Calculated properties

rhombohedral CdGa₅P₄ (R3m, #160) / LDA / theoretical energy band gap: 0.00 eV
Mg2Zn3S5 (R3m), +3% biaxial strain in the (0001) plane / PET-MAD-S 1.6+D3(BJ) (machine-learned potential) / strain energy Es: 14.18 meV atom⁻¹ / ⟨σ∥⟩ (tension positive): 3.630 GPa
CrB-type SrSi (Cmcm, #63) / r²SCAN / D(E) averaged from about 0.2 eV below to about 0.2 eV above EF: 0.301 states/eV per atom / average electron speed at the Fermi level: 3.836 10⁵ m/s
tetragonal Rb₂HI (P4/mmm, #123), external pressure of 1 GPa / GGA-PBEsol / volume per atom: 31.1 Å³ per atom
SrCuOTe (Cmcm) / r²SCAN / D(E) averaged from about 0.2 eV below to about 0.2 eV above EF: 0.508 states/eV per atom
alpha-GeTe (R3m, #160), +1.2% [0001] uniaxial strain / GGA-PBE / lowest zone-center optical phonon frequency (negative if imaginary): 104.6 1/cm
hexagonal ordered Si₀.₅Ge₀.₅ (P6̄m2, #187), ε_biax = +1.6% in the (0001) plane / r²SCAN (remark: doubtful) / static relative permittivity: 13.1
trigonal ordered In₀.₅Ga₀.₅N (P3m1, #156) / PBEsol+D3(BJ) / ΔHf: -0.27 eV/atom
monoclinic NaLiY₂S₄ (Cm, #8) / HSE06@PBE / theoretical minimum direct band gap: 2.944 eV
rhombohedral TaW₆Mo (R3̄m, #166) / EAM (force field) / volume per atom: 16.1 Å³ per atom
tetragonal FePt₃ (P4/mmm, #123) / LAK / D(E) averaged from about 0.4 eV below to about 0.4 eV above EF: 0.647 states/eV per atom / highest spin moment of any atom: 3.622 Bohr magnetons; vs observed: FePt3 (Pm-3m): ordered moment 3.3 μB (for Fe)
trigonal ordered Sn₀.₅Si₀.₅O₂ (P321, #150) / rigid-ion Morse (force field) / volume per atom: 20.2 Å³ per atom
tetragonal ScPO₄ (I4̄, #82) / GGA-PBEsol / theoretical minimum direct band gap: 5.330 eV
hexagonal NbMnFe₄ (P6̄m2, #187), ε_biax = +2% in the (0001) plane / GGA-PBE / relative change in the (0001) interplanar spacing: -1.029 %
NbRu (P4/mmm), +2.4% uniaxial strain along [110], other dimensions held / r²SCAN / D(E) averaged from about 0.2 eV below to about 0.2 eV above EF: 1.094 states/eV per atom / average electron speed at the Fermi level: 4.775 10⁵ m/s
monoclinic W₂Mo₂S₅Se₃ (Cm, #8), under +4.5% shear between [001] and [010] / PBE+D3(BJ) / electron effective mass m*: 0.57 m_0
orthorhombic Na₂Zn₂CTe (Pmm2, #25) / GGA-PBEsol / ΔHf: 0.09 eV/atom
PbS, isolated sheet / PET-OMat-S (machine-learned potential) / average in-plane Young's modulus Y2D: 18.64 N/m
monoclinic NiI₂ (C2/m, #12), -1.6% [100] uniaxial strain / rVV10 / largest I–ligand distance in the first coordination shell: 2.773 Å / mean transverse normal strain: 0.466 %
rock-salt ScN (Fm-3m) / LDA / volume per atom: 10.9 Å³ per atom; vs observed: volume 10.94 Å³/atom (diffraction)
rhombohedral CaGa₂GeO₆ (R3̄, #148), external pressure of 3 GPa / GGA-PBEsol / electron effective mass m*: 0.36 m_0
BiI3, sheet / GGA-PBE / average in-plane Young's modulus Y2D: 9.17 N/m
hexagonal Zr₃P₂S₃ (P6̄2m, #189), -0.5% [0001] uniaxial strain / PET-OMAD-S (machine-learned potential) / volume per atom: 19.1 Å³ per atom
trigonal Te, ε_biax = -2% in the (0001) plane / PBE+D3(BJ) / strain energy Es: 3.900 meV atom⁻¹